Simulation summary

Calculations on orthorhombic AlCu3Pt (Imm2, No. 44) with r2SCAN yield a Debye temperature from elastic constants of 344.4 K.
With LDA, we obtain for tetragonal Ga5H9 (I4mm, No. 107) (at 2 GPa) a strong optical absorption onset E_onset at 10 μm⁻¹ of 1.722 eV, a reflectance at 589 nm of 35.28 %, a refractive index at a wavelength of 589 nm of 3.522, a k (589 nm) of 1.148, a refractive index at a wavelength of 193 nm of 1.532 and a k (193 nm) of 1.856.
With PBEsol+SOC, we obtain for cubic CoMn (Pm-3m, No. 221) (+4.5% uniaxial strain along [001]) an electronic DOS in a window of about ±0.2 eV centered on the Fermi energy of 0.942 states/eV per atom, a maximum spin magnetic moment on a single atom of 2.759 Bohr magnetons and a magnitude of the largest atomic orbital magnetic moment of 0.041 Bohr magnetons.
With PBEsol+DMFT, we obtain for chromium gallium carbide MAX phase (P63/mmc, No. 194) (-3% biaxial strain in the (0001) plane) a largest local d moment surviving at long times in the paramagnet of 0.311 Bohr magnetons, a largest instantaneous d-electron local moment of 1.932 Bohr magnetons and a mass enhancement factor of 1.332.
Calculations on Mn2CrB6 (P6/mmm) with PBEsol yield a frequency of the lowest Γ-point optical mode (negative values denote imaginary frequencies) of 146.0 cm-1.
Calculations on rhombohedral Hg2MgSe5Zn2 (R3m, No. 160) with r2SCAN yield a theoretical band gap of 0.4 eV.
With HSE06, we obtain for trigonal Sr2CN2H2 (P-3m1, No. 164) a theoretical minimum direct band gap of 4.787 eV and a hole effective mass (harmonic mean over directions) of 1.275 m_e.
Calculations on hexagonal HfSSe (P63mc, No. 186) with DD-RSH-CAM yield a theoretical band gap of 1.5 eV.
With HSEsol, we obtain for monoclinic Al2As2In3Sb3 (Cm, No. 8) a theoretical band gap of 0.7 eV.
With PET-OMAD-S+D3(BJ) (machine-learned potential), we obtain for trigonal Al2Mg2Se3Te2 (P-3m1, No. 164) a heat of formation of -0.8 eV/atom.
With PET-OMAD-S (machine-learned potential), we obtain for AuSi4Sb2 (C2/m) (+1% biaxial strain in the (001) plane) a V/N of 21 Å^3/atom.
With r2SCAN, we obtain for rhombohedral MgO (magnesia) (R3m, No. 160) a median optical transition energy of 10.39 eV.
Calculations on orthorhombic Hf3KO2 (Immm, No. 71) with HSE06 yield a V/N of 18 Å^3/atom.
With optB86b-vdW, we obtain for Nb2Co3Al (P4/mmm) (+4.5% biaxial strain in the (110) plane) an electronic DOS in a window of about ±0.2 eV centered on the Fermi energy of 0.922 states/eV per atom.
With PBEsol+DMFT, we obtain for tetragonal AlCoCuRu (P4mm, No. 99) a largest local d moment surviving at long times in the paramagnet of 0.506 Bohr magnetons, a largest instantaneous d-electron local moment of 1.497 Bohr magnetons and a mass enhancement factor of 1.598.
In experiments on unstrained Ti0.5Zr0.5O2 (alloy, Pbcn), the band gap is 3.65 eV (diffuse reflectance at room temperature). Calculations on monoclinic ordered Ti0.5Zr0.5O2 (C2/m, No. 12) (-3% uniaxial strain along [001]) with HSE06 yield a theoretical band gap of 4.7 eV.